DFT results

SnO (tin monoxide) (Pmn21, no. 31), (010) in-plane biaxial strain of +2.4%
functional: LDA
volume: 18.4 Å³ per atom
measured: unstrained SnO (P4/nmm): volume = 17.48 Å³/atom (diffraction)

anatase-type zirconium dioxide (I41/amd, no. 141), (001) in-plane biaxial strain of +1%
functional: SevenNet-0 (machine-learned potential)
volume: 15.0 Å³ per atom
measured: unstrained ZrO2 (P21/c): volume = 11.72 Å³/atom (diffraction)